Computed values

At the PBEsol level, wurtzite magnesium selenide shows a cell volume per atom of 26.1 Å³/atom.

At the PBEsol level, In3Al2Sb3As2 (R3m) shows a cell volume per atom of 29.8 Å³/atom.

At the PET-OMat-S+D3(BJ) (machine-learned potential) level, Ba2Er2O5 (C2/m) shows a cell volume per atom of 17.1 Å³/atom.

According to r2SCAN+D4, Lu2O2Te (P-3m1) has a cell volume per atom of 17.7 Å³/atom.

At the LDA level, ordered Mg0.25Zn0.75S (P-43m) (biaxially strained by -3% in the (001) plane) shows a cell volume per atom of 18.8 Å³/atom.

At the HSE06+D3 level, GaTeCl (P2_1/m) shows a cell volume per atom of 31.7 Å³/atom. Measurements on GaTeCl (Pnnm) find a volume of 28.80 Å³/atom (diffraction).

At the SevenNet-0+D3(BJ) (machine-learned potential) level, LaCuOS (P4/nmm) (at 5 GPa) shows a cell volume per atom of 15.5 Å³/atom. When LaCuOS (P4/nmm) at ambient pressure is measured, the volume is 17.00 Å³/atom (diffraction).

According to LDA, Ca4MgTe3S2 (Imm2) has a cell volume per atom of 26.1 Å³/atom.

At the optB88-vdW level, K3AgBr3I (Cm) shows a cell volume per atom of 34.4 Å³/atom.

According to r2SCAN, Rb2TeBr4I2 (C2/m) has a cell volume per atom of 39.3 Å³/atom.

At the PBEsol level, zinc-blende BeS (F-43m) (at 4.5 GPa) shows a cell volume per atom of 13.6 Å³/atom.

According to SevenNet-l3i5 (machine-learned potential), stannite copper zinc germanium selenide (I-42m) has a cell volume per atom of 22.5 Å³/atom. In the lab, it shows a volume of 21.73 Å³/atom (diffraction).

According to PET-OMat-S (machine-learned potential), HfZr3CN3 (Pmm2) has a cell volume per atom of 12.3 Å³/atom.

According to PET-OMAD-S+D3(BJ) (machine-learned potential), ordered Bi2Te0.75S2.25 (Pm) has a cell volume per atom of 25.0 Å³/atom.

At the PET-OMAD-S (machine-learned potential) level, FeTi (R-3m) shows a cell volume per atom of 12.4 Å³/atom. Experiment gives FeTi (Pm-3m) a volume of 13.18 Å³/atom (diffraction).

At the MACE-MPA-0 (machine-learned potential) level, HfZrAsP (P-6m2) shows a cell volume per atom of 19.2 Å³/atom.

At the HSE06 level, La2Rh4NiPtB2 (I4/mmm) shows a cell volume per atom of 15.2 Å³/atom.

At the HSE06 level, Ti4ZnCoN2 (Amm2) (+2.4% biaxial strain in the (010) plane) shows a cell volume per atom of 12.3 Å³/atom.

At the LDA level, MgCdZn2 (I4/mmm) shows a cell volume per atom of 16.4 Å³/atom.

At the PBEsol level, ordered Mg0.6Zn0.4S (R3m) shows a cell volume per atom of 21.2 Å³/atom.

At the PBEsol level, Cd5SSe2Te2 (R3m) shows a cell volume per atom of 23.6 Å³/atom.

At the PET-OMat-S+D3(BJ) (machine-learned potential) level, CaAuP (Cmcm) shows a cell volume per atom of 20.1 Å³/atom. Measurements on CaAuP (P63/mmc) find a volume of 20.47 Å³/atom (diffraction).

According to r2SCAN, Na2LiRhH6 (P-3m1) (biaxially strained by -1.6% in the (0001) plane) has a cell volume per atom of 11.2 Å³/atom.

At the PBEsol level, Nb2MoRu4Ag (P4/mmm) shows a cell volume per atom of 15.0 Å³/atom.

At the r2SCAN+D3(BJ)-ATM level, Cu2InAlS4 (I-42m) (under uniaxial strain of -3% in the [001] direction) shows a cell volume per atom of 19.3 Å³/atom.

According to r2SCAN, In3Ga3Sb2P4 (Cm) has a cell volume per atom of 25.5 Å³/atom.

At the rVV10 level, MoZr2Se3Te3 (Cm) (remark: not the ground state) shows a cell volume per atom of 27.7 Å³/atom.

According to r2SCAN, Mg2TaN3 (C2/c) has a cell volume per atom of 12.2 Å³/atom.

At the r2SCAN-L level, ordered ZnSe0.8Te0.2 (R3m) shows a cell volume per atom of 24.0 Å³/atom.

According to GFN1-xTB (tight binding), TiPtS2Se2 (P-3m1) (P = 4.5 GPa) (remark: doubtful: it relaxed to a cell whose proportions differ from the given one's by over 8%) has a cell volume per atom of 16.7 Å³/atom.

At the r2SCAN level, LaHfNi2Ge2 (P-3m1) shows a cell volume per atom of 18.2 Å³/atom.

According to HSE06+D3, boron triiodide (P6_3/m) (P = 8 GPa) has a cell volume per atom of 27.1 Å³/atom. As measured, BI3 (P63/m) at ambient pressure has a volume of 38.48 Å³/atom (diffraction).